Computed values

Crystal; Space group; System; Method; Remark; Result; experimental value
hexagonal Al2 Ba1 P2; P6_3/mmc; Ge_P, 25% Ge; PBE; doubtful; c-axis lattice parameter 17.93 Å; -
monoclinic C2 K12 Se1 Te1; P2/m; -; PBEsol; doubtful; c-axis lattice parameter 14.28 Å; -
cinnabar mercury(II) telluride; -; Ga_Hg, 1 in 12; PBE; -; "c-axis lattice parameter 10.53 Å; average bond length at the dopant site (2 nearest neighbors) 2.676 Å; relative change in volume per atom -2.708 %"; -
trigonal cuprous iodide (CuI); P3m1; Te_I (site 3 of 6), 1 in 18; PBE+D3(BJ); doubtful; "c-axis lattice parameter 21.23 Å; average bond length at the dopant site (4 nearest neighbors) 2.557 Å"; -
Ga2AlNAs2; I-4m2; Zn substituting for Ga, 1 in 10; PBEsol; -; "c-axis lattice parameter 16.05 Å; average bond length at the dopant site (2 nearest neighbors) 2.175 Å; relative change in volume per atom -0.375 %"; -
macedonite (lead titanium oxide); -; -; PBEsol; doubtful; c-axis lattice parameter 4.264 Å; a = 3.895, c = 4.171 Å (90 K, diffraction)
α-quartz GeO2; P3221; Bi substituting for Ge, 11.1% Bi; PBEsol; -; "c-axis lattice parameter 5.731 Å; average bond length at the dopant site (4 nearest neighbors) 2.113 Å; relative change in volume per atom 5.329 %"; -
tetragonal As1 Fe2 I1; P4mm; -; PBE+D3(BJ); doubtful; c-axis lattice parameter 6.060 Å; -
CuAu-type InGaAs2; -; Ge_As, 25% Ge; PBE; doubtful; c-axis lattice parameter 6.172 Å; -
tetragonal Al1 As4 Ga3; P-4m2; Sn_Ga (site 2 of 2), under +1% of biaxial strain in the (001) plane, 16.7% Sn; PBEsol; doubtful; c-axis lattice parameter 11.46 Å; -
KLiNb2O6; R3; -; PBEsol; doubtful; c-axis lattice parameter 13.95 Å; -
rhombohedral Cs1 K1 Pt4 Se6; R3m; -; PBEsol; doubtful; c-axis lattice parameter 20.14 Å; -
trigonal B1 N2 Sb1; P3m1; S_N (site 4 of 4), 1 in 16; rev-vdW-DF2; doubtful; c-axis lattice parameter 14.40 Å; -
tetragonal Cu2 O2 Sr1; I4_1/amd; F_O, 25% F; PBE; -; "c-axis lattice parameter 10.38 Å; average bond length at the dopant site (2 nearest neighbors) 2.519 Å; relative change in volume per atom 8.515 %"; -
tetragonal WO3; P4/ncc; N substituting for O (next to 1 W), 8.33% N; r²SCAN; doubtful; "c-axis lattice parameter 7.918 Å; mean separation between the doped site and its nearest neighbour (NN) 1.808 Å"; -
trigonal rubidium hexafluorostannate(IV) (Rb2SnF6); P-3m1; -; r²SCAN; doubtful; c-axis lattice parameter 4.766 Å; -